[r²SCAN] 4Hb-tantalum disulfide: formation energy = -1.19 eV atom⁻¹; vs experiment: TaS2 (phase not stated): formation enthalpy = -354 kJ/mol, or -1.223 eV/atom (298.15 K)
[r²SCAN+rVV10] Na2LiAlF6 (space group P21/c): ρ_calc = 3.16 g/cm3, formation energy with respect to competing phases = -5 meV/atom, atomisation energy per atom = 4.77 eV atom⁻¹
[r²SCAN+U ΔSCF, scaled to measurement] Ba11W4O23 (space group P1): estimated lowest 4f→5d absorption energy of Ce³⁺ = 2.61 eV
[r²SCAN] C15 TaV₂(211) slab: surface energy σ = 2.97 J m⁻²
[r²SCAN] perovskite SrIrO₃ (space group Pnma, #62): ρ_calc = 8.85 g/cm3, formation energy with respect to competing phases = 50 meV/atom, atomisation energy per atom = 5.28 eV atom⁻¹, DOS(EF) = 0.40 per eV per atom
[the study of adsorption in BEEF-vdW (on RPBE's structures)] A15 Zr₃Sn(100) slab: BEEF-vdW ensemble spread of the H* binding energy = 0.08 eV
[RPBE] orthorhombic Ni₂ZrGe (space group Pnma, #62), slab: large: RPBE adsorption energy of H = -0.48 eV, RPBE adsorption energy of S = -2.28 eV, RPBE adsorption energy difference E_ads(H) − E_ads(S) = 1.80 eV
[r²SCAN] Sc4SbTe3 (space group P63/mmc): atomic volume = 25.7 Å^3/atom
[r²SCAN+rVV10] monoclinic tritin tetroxide (space group P2₁/c, #14): static dielectric constant ε0 = 11.2
[r²SCAN+rVV10] monoclinic CsGaP (space group C2/m, #12): ρ_calc = 3.66 g/cm3, formation energy with respect to competing phases = 128 meV/atom, atomisation energy per atom = 2.87 eV atom⁻¹, DOS(EF) = 0.33 per eV per atom
[HSEsol] monoclinic Pb₇AuSn₈Te₁₆ (space group Cm, #8), spin-restricted: atomic volume = 32.2 Å^3/atom
[HSE] monoclinic bismuth disulfide (space group C2/m, #12): computed direct gap Eg^dir = 1.91 eV
[r²SCAN+rVV10] Ga4SbP3 (space group I-42m): atomic volume = 21.9 Å^3/atom
[r²SCAN+U] monoclinic Li₃Ni₄SbO₈ (space group C2/m, #12): minimum swap energy ΔE_swap over pairs of unlike atoms = -0.08 eV
[HSE] cubic ruthenium diselenide: valence-band Nv*K* at the HSE06 level = 6.0, smallest principal hole effective mass (HSE06) = 2.70 m_e, largest principal hole effective mass (HSE06) = 2.70 m_e, smallest HSE06-calculated vertical energy distance from the hole band to the next band near the VB edge = 0.00 eV, assured p-type complexity factor at the HSE06 level = 5.0, assured hole DOS mass mdh calculated with the HSE06 hybrid functional = 7.25 m_e
[r²SCAN+rVV10] trigonal ordered CdSe₀.₅S₀.₅(112̄0) slab (space group P3m1, #156): electron affinity (semilocal DFT) = 4.70 eV, ionisation potential from a semi-local functional = 5.94 eV
[r²SCAN] orthorhombic Ta₂NbC₃ (space group Immm, #71): surface energy of the easiest face's energetically favored termination at the upper limit of the C chemical potential = 1.68 J m⁻², work function of the most stable termination of the lowest-energy surface in the C-rich limit = 3.59 eV
[r²SCAN+rVV10, with faces that a learned potential relaxed and DFT didn't] monoclinic CuSn₂Sb₃ (space group Cc, #9): formation energy of a 5 nm nanoparticle from MLIP-relaxed slabs (no DFT relaxation) = 0.189 eV atom⁻¹
[derived from HSE06, and from the study of doping limits (r²SCAN+rVV10, against HSE06's band edges)] cubic ordered Cd₀.₂₅Zn₀.₇₅Se (space group P4̄3m, #215): Fermi energy range ΔEF between the two doping limits = 2.74 eV
[r²SCAN] α-quartz GeO2 (space group P3121), no spin: formation energy = -1.76 eV atom⁻¹; vs experiment: GeO2 (P3121): formation enthalpy = -550 kJ/mol (298 K, thermochemical tables)
[RPBE] tetragonal WAl(001) slab (space group P4/nmm, #129), slab: large: RPBE adsorption energy of H = 0.13 eV, OH adsorption energy (RPBE) = -0.764 eV, DFT-RPBE adsorption energy of atomic hydrogen minus that of OH = 0.90 eV
[r²SCAN+rVV10] BaPtSb (space group P-6m2): elongation of the crystal's equilibrium form = 1, particle flatness (Wulff model) = 1, surface energy weighted by Wulff facet area fractions = 0.84 J m⁻², ΔEf (5 nm particle) = -0.877 eV atom⁻¹, Wulff shape sphericity Ψ = 0.95
[HSE06 with spin-orbit coupling where it matters, averaged at 300 K, over all directions] hexagonal SmZn₃P₃ (space group P6₃/mmc, #194) (remark: without spin-orbit coupling): avg. mh* at the HSE06 level = 0.43 m_e
[r²SCAN] triclinic BaPb₂(SO₄)₃(111) slab (space group P1, #1): surface energy σ = 0.39 J m⁻²
[r²SCANh] monoclinic Ag₄In₃Al(SeO₄)₈ (space group C2/m, #12): computed VBM–CBM gap = 2.72 eV
[r²SCAN] hexagonal ordered W₀.₅Mo₀.₅C (space group P6̄m2, #187): ρ_calc = 12.15 g/cm3, formation energy with respect to competing phases = 2 meV/atom, atomisation energy per atom = 7.37 eV atom⁻¹, DOS(EF) = 0.17 per eV per atom
[r²SCAN] orthorhombic Y₅Ge₆ (space group Cmmm, #65): formation energy = -0.86 eV atom⁻¹
[HSE] NaNbO2F2 (space group P21/c): computed direct gap Eg^dir = 5.19 eV
[r²SCAN] tetragonal MgFeIr (space group P4/nmm, #129): modulus of elasticity in shear = 65 GPa, Young's modulus E = 159 GPa
[r²SCAN] LaMo6S8 (space group R-3): computed VBM–CBM gap = 0.00 eV; vs experiment: band gap = 0 eV (Chevrel, a metal, no gap)
[r²SCAN] hexagonal Dy₅Tl₃ (space group P6₃/mcm, #193): formation energy = -0.45 eV atom⁻¹
[HSEsol] MgCdSeS (space group P3m1): computed direct gap Eg^dir = 2.35 eV, computed Eg (with SOC) = 2.22 eV, ρ_calc = 4.09 g/cm3, formation energy with respect to competing phases = 64 meV/atom